DFT results

We ran PBE on Pb2O3 [No. 14] (+2.4% uniaxial strain along [100]) and found that its hole mass (harmonic mean over directions) is 2.905 m_e, its energy relative to the unstrained cell is 3.030 meV/atom and its uniaxial stress, positive in tension is 2.412 GPa.
When Cd4CI4 [I4/mmm] is calculated with r2SCAN, the energy of formation is 0.07 eV per atom.
We ran r2SCAN on Ti3AlC2 [No. 194] (-3% biaxial strain in the (0001) plane, other dimensions held) (remark: doubtful: the average over energy may be far from the value at the Fermi level itself, and can even change the other way) and found that its density of states within about 0.4 eV of the Fermi level is 0.306 states/eV per atom.
When BiSb3Te6 [No. 8] (+3% biaxial strain in the (100) plane) is calculated with PBE+D3(BJ), the energy relative to the unstrained cell is 6.993 meV/atom and the mean in-plane stress, positive in tension is 1.129 GPa.
When NiCuMg [No. 156] (on the lattice of NiCuIn) is calculated with LDA, the density of states within about 0.2 eV of the Fermi level is 0.606 states/eV per atom.
When HfPtNi2Si4 [No. 6] is calculated with PET-OMat-S (machine-learned potential), the lowest optical phonon at the zone centre (negative if imaginary) is 88.56 cm⁻¹.
When CuSnO2 [P4mm] (-3.6% biaxial strain in the (001) plane) is calculated with LDA, the density of states within about 0.2 eV of the Fermi level is 0.253 states/eV per atom and the mean Fermi velocity is 4.911 10⁵ m/s.
We ran LDA on 2H-WSe2 [No. 194] (+3% uniaxial strain along [11-20], other dimensions held) and found that its lowest optical phonon at the zone centre (negative if imaginary) is 25.68 cm⁻¹.
We ran PBEsol on FeMoSi2 [No. 4] (-1% biaxial strain in the (001) plane) and found that its volume is 12.5 Å³ per atom.
When Si2N2O [No. 36] (-1.6% biaxial strain in the (001) plane) is calculated with LDA (remark: doubtful), the hole mass (harmonic mean over directions) is 3.161 m_e.
We ran PBE+U on Ba2La2Mn4O11 [Cmmm] and found that its largest spin moment on one atom is 3.880 μB.
We ran PBE on Mg5ZnO6 [P2/m] (+2.25% shear strain between [001] and [100]) (remark: without LO-TO splitting) and found that its top optical phonon is 615 cm⁻¹.
When MnCo3 [Pm-3m] is calculated with MACE-MPA-0 (machine-learned potential) (remark: not the ground state), the energy of formation is 0.02 eV per atom.
We ran PBEsol on corundum V2O3 and found that its largest spin moment on one atom is 0.797 μB. Experiment gives it an ordered moment of 1.2 μB (for V).
When HfTi3O8 [No. 65] is calculated with HSE06, the calculated band gap is 3.52 eV.
When NiB [No. 194] is calculated with PBE, the volume is 8.6 Å³ per atom. Measurements on NiB (Cmcm) find a volume of 8.02 Å³/atom (diffraction).
We ran PBE on a 2D sheet of Sn5S9Se (+1% biaxial strain in its plane) (remark: doubtful) and found that its mean electron mass is 0.37 electron masses.
We ran PBEsol on Cd2Os2O7 [No. 227] (-1% uniaxial strain along [111]) and found that its lattice constant a is 10.17 Å, its density is 9.053 g/cm³, its mean distance to the nearest neighbour is 2.001 Å, its shortest distance from Cd to its first shell of neighbours is 2.191 Å, its longest distance from Cd to its first shell of neighbours is 2.206 Å and its mean transverse strain is 0.284 %. Measurements on unstrained Cd2Os2O7 (pyrochlore, Fd-3m) find a = 10.16 Å (single crystal, 180 K, single-crystal X-ray diffraction).
When Li2PdO2 [No. 71] (+3% biaxial strain in the (100) plane) is calculated with PET-OMat-S (machine-learned potential), the volume is 11.1 Å³ per atom. In experiments on unstrained Li2PdO2 (Immm), the volume is 10.41 Å³/atom (diffraction).
We ran PBE on body-centered cubic Nb and found that its density of states within about 0.2 eV of the Fermi level is 1.565 states/eV per atom and its mean Fermi velocity is 5.440 10⁵ m/s.
We ran r2SCAN on a 2D sheet of Bi3InSe3Te3 (remark: doubtful) and found that its electron affinity is 4.91 eV.
We ran HSE06 on HgFeAl4Se8 [F-43m] and found that its calculated band gap is 1.96 eV.
When Pb5Se2Te3 [C2/m] (+0.5% biaxial strain in the (001) plane) is calculated with LDA, the energy relative to the unstrained cell is 0.515 meV/atom and the mean in-plane stress, positive in tension is 0.543 GPa.
We ran PBEsol on InTaN2O [No. 12] and found that its mean distance from the In site to its 4 nearest neighbours is 2.263 Å.
When AlGa2N3 [No. 44] (+1% biaxial strain in the (001) plane) is calculated with PBE0@PBE, the calculated smallest direct gap is 4.356 eV. In the lab, AlGa2N3 (alloy, P63mc) shows a band gap of 4.09 eV (film, photoluminescence peak).
We ran r2SCAN on Hf2Zr3N5 [No. 12] and found that its density of states within about 0.2 eV of the Fermi level is 0.310 states/eV per atom.
We ran MACE-MPA-0 (machine-learned potential) on Pb3CdSn2Te6 [No. 38] and found that its lowest optical phonon at the zone centre (negative if imaginary) is -37.76 cm⁻¹.
We ran LDA on LaYAl2O6 [No. 121] (-3.6% uniaxial strain along [100], other dimensions held) and found that its mean electron mass is 0.62 electron masses.
When VMn5P4 [Cmc21] is calculated with PBE, the net moment is 0.73 μB per atom.
When InGa3As4 [Cc] is calculated with SevenNet-0+D3(BJ) (machine-learned potential), the energy of formation is -0.26 eV per atom.
We ran PBE on HfZrO4 [No. 115] (-1.6% biaxial strain in the (001) plane) and found that its strain normal to the (001) plane is 0.751 %.
When Si5GeN8 [No. 6] is calculated with PET-OMAD-S (machine-learned potential), the energy of formation is -1.07 eV per atom.